{"formula": "tetragonal LiAlSi", "sg": "P4/nmm", "case": "neutral Li antisite on the Al site, 24-atom cell, from the pure elements", "xc": "r²SCAN+D4", "remark": "doubtful: it includes the strain energy of another functional's geometry", "defect formation energy [eV]": 0.02}
{"formula": "Ge4SnSiN8", "sg": "R3m", "case": "neutral N vacancy (next to 2 Ge, 1 Si and 1 Sn), 28-atom cell, from the pure elements", "xc": "PBEsol", "defect formation energy [eV]": 2.37}
{"formula": "MgCrO4", "sg": "Cmcm", "xc": "SevenNet-l3i5 (machine-learned potential)", "volume [Å³/atom]": 12.7, "expt.": "volume 11.78 Å³/atom (diffraction)"}
{"formula": "trigonal CaMg₂As₂", "sg": "P-3m1", "xc": "r2SCAN", "lattice constant a [Å]": 4.345, "lattice constant c [Å]": 7.122, "expt.": "a = 4.34, c = 7.13 Å (CaAl2Si2 type, trigonal, literature diffraction)"}
{"formula": "trigonal GeH (germanium monohydride)", "sg": "P-3m1", "case": "sheet, 1 layer", "xc": "rev-vdW-DF2", "ionization energy [eV]": 5.06}
{"formula": "wurtzite aluminum nitride(10-10) slab", "sg": "P6₃mc", "case": "13.6 Å film", "xc": "PBE", "ionization energy [eV]": 5.64, "expt.": "AlN (P63mc): ionisation energy 9.5 eV (air-exposed epitaxial film, unchanged after sputter and anneal, synchrotron ARUPS)"}
{"formula": "tetragonal Pd₅Pt₃", "sg": "I4/mmm", "xc": "PBEsol", "calculated band gap [eV]": 0.00}
{"formula": "trigonal AlBN₂(11-20) slab", "sg": "P3m1", "case": "7.2 Å film", "xc": "PBE", "ionization energy [eV]": 4.96}
{"formula": "tetragonal CuAlCr₄S₈", "sg": "I-4m2", "xc": "PBE", "largest spin moment on one atom [μB]": 2.669, "expt.": "CuAlCr4S8 (orthorhombic distorted breathing pyrochlore, Imm2): ordered moment 2.2 μB (for Cr, 2 K, powder neutron diffraction)"}
{"formula": "HfPdSi", "sg": "Pnma", "case": "(001) surface, 11.3 Å film", "xc": "PBEsol", "calculated band gap [eV]": 0.00}
{"formula": "orthorhombic Si₂CGe", "sg": "Pmn2₁", "xc": "PET-OMAD-S (machine-learned potential)", "volume [Å³/atom]": 14.7}
{"formula": "tetragonal AgCuIn₄", "sg": "I422", "case": "neutral In antisite on the Cu site, 24-atom cell, from the pure elements", "xc": "r2SCAN", "defect formation energy [eV]": 0.34}